First-principles data

An O-on-N substitution in willemite-II Si3N4 (3.12% O substitution) was studied in DFT (PBEsol), where its lattice parameter a equals 6.464 Å, its mean dopant–neighbour distance over the 3 closest atoms equals 1.824 Å and its relative change in mean atomic volume equals 0.339 %.

A Se-on-P substitution (next to 2 Ga and 2 In) in GaIn3P4 in Amm2, No. 38 (12.5% Se substitution) was studied in r2SCAN meta-GGA, where its lattice parameter a equals 4.189 Å, its lattice parameter b equals 8.214 Å, its c-axis lattice parameter equals 11.68 Å, its mean dopant–neighbour distance over the 4 closest atoms equals 2.662 Å and its relative change in mean atomic volume equals 3.245 %.

B2 AlRu was studied in DFT (PBE), where its lattice parameter a equals 3.004 Å. As measured, it has a = 2.992 Å (quoted from Fleischer et al.).

PdPtGeSi in Pmc21, No. 26 was studied in DFT (PBEsol), where its lattice parameter a equals 3.589 Å, its lattice parameter b equals 6.090 Å, its c-axis lattice parameter equals 5.624 Å, its mass density equals 10.87 g/cm3, its mean NN distance equals 2.456 Å and its closest atom–atom distance equals 2.430 Å.